Simulation summary

| formula | symmetry | functional | calculated lowest direct bandgap [eV] | measured |
|---|---|---|---|---|
| Sr₂HfGeO₆ | Fm3̄m | DFT-HSE06 | 6.408 | - |
| chalcopyrite MgSiAs2 | I-42d | DFT (LDA) | 1.089 | band gap 1.83 eV |